DFT results

Crystal & Symmetry & measured & Method & Result \\
\hline
hafnium titanate (HfTiO4) & No. 65 & HfTiO4 (columbite-type (alpha-PbO2), disordered cations, Pbcn): bulk modulus 147 GPa (ceramic, 300 K, high-pressure x-ray diffraction) & HSE & compression modulus 240 GPa \\
TiIr2Ge & Fm-3m & - & PET-OMat-S (machine-learned potential) & V/N 15.0 Å^3/atom \\